cubic GeF₄ (I4̄3m) (external pressure of 1 GPa) was studied in MACE-MPA-0+D3(BJ) (machine-learned potential), where its volume equals 16.3 Å³ per atom. As measured, GeF4 (I-43m) at ambient pressure has a volume of 16.50 Å³/atom (diffraction). cubic double perovskite Ba₂ScTaO₆ was studied in MACE-MPA-0 (machine-learned potential), where its volume equals 14.4 Å³ per atom. Within MS1, rhombohedral NaBe₄Sb₃ (R3̄m) is found to have a calculated band gap of 0.00 eV. Within r2SCAN, monoclinic Pb₂BiSbSe₅ (Cm) is found to have a density of 6.770 g/cm³, a mean distance to the nearest neighbour of 2.776 Å, a lattice constant a of 13.64 Å, a lattice constant b of 5.976 Å, a lattice constant c of 9.598 Å and a β of the conventional cell of 134.4 °. Within PBEsol+SOC, orthorhombic YZn₂ (Imma) is found to have a density of states within about 0.4 eV of the Fermi level of 0.688 states/eV per atom. hexagonal GaBNAs (P6̄m2) (external pressure of 1.5 GPa) was studied in HSE06+D3, where its lattice constant a equals 3.259 Å, its density equals 4.511 g/cm³, its mean distance to the nearest neighbour equals 1.882 Å, its shortest distance from As to its first shell of neighbours equals 1.882 Å, its longest distance from As to its first shell of neighbours equals 1.882 Å and its change in volume equals -6.632 %. Within PBEsol, Mg2Y3In (P-3m1) is found to have a bulk modulus of 52 GPa. monoclinic K₂ThSnS₄ (P2/m) was studied in PBEsol, where its mean electron effective mass equals 0.87 electron masses. Within r²SCAN-L, L10 AuPd is found to have a density of states within about 0.4 eV of the Fermi level of 0.804 states/eV per atom, a Drude plasma energy (mean over directions) of 6.261 eV, a Drude plasma energy (in the basal plane) of 6.251 eV, a Drude plasma energy (along c) of 6.282 eV, a resistivity times mean free path, ρλ (mean over directions) of 9.257 10⁻¹⁶ Ω m² and a resistivity times mean free path, ρλ (in the basal plane) of 9.271 10⁻¹⁶ Ω m². In2NBi (P4/nmm) was studied in r2SCAN, where its volume equals 21.9 Å³ per atom. Within PBEsol, hexagonal LiO (P6̄2m) (external pressure of 9 GPa) is found to have a lowest optical phonon at the zone centre (negative if imaginary) of 150.7 cm⁻¹, a mean lattice thermal conductivity at 300 K of 13.47 W/(m K), a lattice thermal conductivity across the c axis at 300 K of 13.00 W/(m K), a lattice thermal conductivity along the c axis at 300 K of 14.43 W/(m K) and a mean lattice thermal conductivity at 300 K with a single isotope of each element of 13.56 W/(m K). tetragonal Pd₂Si (P4/nmm) was studied in MS1, where its formation energy equals -0.63 eV per atom. Experiment gives Pd2Si (P-62m) a formation enthalpy of -240 kJ/mol (298 K). Within PBEsol, monoclinic NaAsS₂ (C2/c) (remark: doubtful) is found to have a mean electronic relative permittivity of 7.715, a mean lattice thermal conductivity at 300 K of 1.539 W/(m K), a mean lattice thermal conductivity at 300 K with a single isotope of each element of 1.542 W/(m K) and a long-wavelength refractive index (mean over directions) of 2.778. monoclinic PtCu₂Al₂ (Cm) was studied in EAM (force field), where its shear modulus (Hill average) equals 38.27 GPa, its Young's modulus (Hill average) equals 103.9 GPa, its Poisson's ratio (Hill average) equals 0.358, its longitudinal speed of sound in a polycrystal equals 4.368 km/s, its transverse speed of sound in a polycrystal equals 2.056 km/s and its elastic Debye temperature equals 287.2 K. Within HISS+SOC, rhombohedral Sn₃GeO₈ (R3̄) is found to have a calculated smallest direct gap of 3.843 eV. cubic HfWIn₄ (F4̄3m) was studied in PET-OMat-S (machine-learned potential), where its formation energy equals 0.71 eV per atom. monoclinic HfSnS₄ (Cm) was studied in rev-vdW-DF2, where its calculated band gap equals 0.97 eV. Within PBEsol, monoclinic Ca₂MnNi₂ (C2/m) is found to have a lattice constant a of 6.543 Å, a lattice constant b of 8.868 Å, a lattice constant c of 4.084 Å, a density of 4.523 g/cm³, a mean distance to the nearest neighbour of 2.637 Å and a β of the conventional cell of 128.5 °. Within TPSS, La2AlPb (Amm2) (remark: doubtful: it includes the strain energy of another functional's geometry) is found to have a formation energy of -0.45 eV per atom. tetragonal Ta₄Nb₄NiPd₃ (I4mm) (external pressure of 3 GPa) was studied in r2SCAN, where its volume equals 16.3 Å³ per atom. Within HSE06, NbRh2 (Cmmm) is found to have a calculated band gap of 0.00 eV. monoclinic Au₂CdSiSe₂Te₂ (C2) was studied in PBEsol+D3, where its hole mass (harmonic mean over directions) equals 0.193 m_e. Within vdW-DF-C09, B1 AlN (-1% (111) biaxial strain) is found to have an energy relative to the unstrained cell of 3.680 meV/atom and a mean in-plane stress, positive in tension of -7.270 GPa. trigonal ZrTiSnS₆ (P3m1) (uniaxial strain ∥ [112̄0]: -2%) was studied in HSE06+D3(BJ) (remark: without LO-TO splitting), where its highest zone-center phonon frequency equals 399 cm⁻¹.